Calculations on Co1 Cr1 O6 Y2 (R$\bar{3}$) (in the La$_2$CoCrO$_6$ lattice) with HSE yield a largest local magnetic moment (spin contribution) of 2.476 Bohr magnetons.

With CAM-B3LYP, we obtain for Cl6 Ge1 Mn2 (C2/m) (parallel spin configuration) a largest local magnetic moment (spin contribution) of 4.540 Bohr magnetons.

With r²SCAN, we obtain for Bi1 Cl6 Cs1 Mn1 (P312) a largest local magnetic moment (spin contribution) of 4.533 Bohr magnetons.

Calculations on ScMnAsO (P4/nmm) (spins up-down-up-down) with GGA-PBEsol yield a largest local magnetic moment (spin contribution) of 2.763 Bohr magnetons and an electronic density of states near the Fermi level (within about 0.4 eV) of 0.491 states/eV per atom.

With LDA, we obtain for Ni7 W1 (Fm$\bar{3}$m) (+1.6% uniaxial strain parallel to [111]) (remark: doubtful) a largest local magnetic moment (spin contribution) of 0.000 Bohr magnetons.

With HSE, we obtain for Mn1 Te1 (I4/m) a largest local magnetic moment (spin contribution) of 4.571 Bohr magnetons. Experiment gives Mn1 Te1 (NiAs type, P63/mmc) an ordered moment of 5 μB (for Mn).

Calculations on Br6 Cs1 Os1 (R$\bar{3}$m) with rVV10+SOC yield a largest local magnetic moment (spin contribution) of 1.722 Bohr magnetons and a maximum absolute local orbital moment of 0.011 Bohr magnetons.

With GAM, we obtain for Ba1 La1 Ni1 O6 P1 (Cm) a largest local magnetic moment (spin contribution) of 1.539 Bohr magnetons.

Calculations on Al1 Cl6 Ni1 (C2/m) (+4.5% biaxial strain in (100), no Poisson relaxation) with r2SCAN+rVV10 yield a largest local magnetic moment (spin contribution) of 0.898 Bohr magnetons, a strain energy of 23.49 meV/atom and a mean in-plane stress (negative in compression) of 3.871 GPa.

With HSE, we obtain for Cr2GaN (R3m) (spins alternating (11-20) planes) a largest local magnetic moment (spin contribution) of 2.660 Bohr magnetons. As measured, Cr2GaN (P63/mmc) has an ordered moment of 1.56 μB (for Cr, 6 K, neutron powder diffraction).

With HSE, we obtain for Co2 La2 Li1 Mg1 Si4 (C222) a largest local magnetic moment (spin contribution) of 1.863 Bohr magnetons.

Calculations on PbMn2F6 (P-31m) (spins alternating (0001) planes) with PBEsol0 yield a largest local magnetic moment (spin contribution) of 4.636 Bohr magnetons.